Computed values

Formula, Space group, System, Method, Remark, Result, expt.
Y3GaAlN5 (yttrium gallium aluminum nitride), I4mm, -, r2SCAN meta-GGA, -, volume 13.1 Å³/atom, -
Al4N2AsSb, Pmm2, -, GGA-PBEsol, -, lowest optical phonon at the zone centre (negative if imaginary) 58.57 cm⁻¹, -
ZrHfGe2Sb2, P4mm, in the ZrNbGe2Sb2 lattice, r2SCAN meta-GGA, -, phonon-limited resistivity at 300 K 19.1 μΩ cm, -
In2Se2BrI, Cm, in the In2Te2BrI lattice, r2SCAN+D3(BJ), -, lowest optical phonon at the zone centre (negative if imaginary) 26.29 cm⁻¹, -
In3As2S, P-3m1, -, HSE06 hybrid DFT, without LO-TO splitting, top optical phonon 186 cm-1, -
In4N2PAs, Pm, -, GGA-PBEsol, -, volume 20.7 Å³/atom, -
Sc-Zr-In compound Sc2ZrIn, P4/mmm, "+2% (001) biaxial strain, out-of-plane dimension fixed", GGA-PBEsol, -, lowest optical phonon at the zone centre (negative if imaginary) 103.0 cm⁻¹, -
B11 TiAu, P4/nmm, "ε_[001] = +1.6%, uniaxial", r2SCAN meta-GGA, -, volume 16.9 Å³/atom, unstrained TiAu (Pm-3m): volume 17.23 Å³/atom (diffraction)
ScSn2NbO6 (scandium tin niobium oxide), Amm2, -, CAM-B3LYP, -, calculated smallest direct gap 6.284 eV, -
pyrochlore Sc2Si2O7, Fd-3m, "-3% (111) biaxial strain, out-of-plane dimension fixed", GGA-PBEsol, -, "energy relative to the unstrained cell 33.82 meV/atom; mean in-plane stress, positive in tension -21.41 GPa", -
Hf2GaP, P63/mmc, -, MACE-MPA-0 (machine-learned potential), -, elastic constant C44 101.6 GPa; Poisson's ratio (Hill average) 0.265; longitudinal speed of sound in a polycrystal 4.513 km/s; transverse speed of sound in a polycrystal 2.553 km/s; elastic Debye temperature 315.6 K, -
NbPtAl2, Cmmm, -, MS2, -, density of states within about 0.4 eV of the Fermi level 0.437 states/eV per atom, -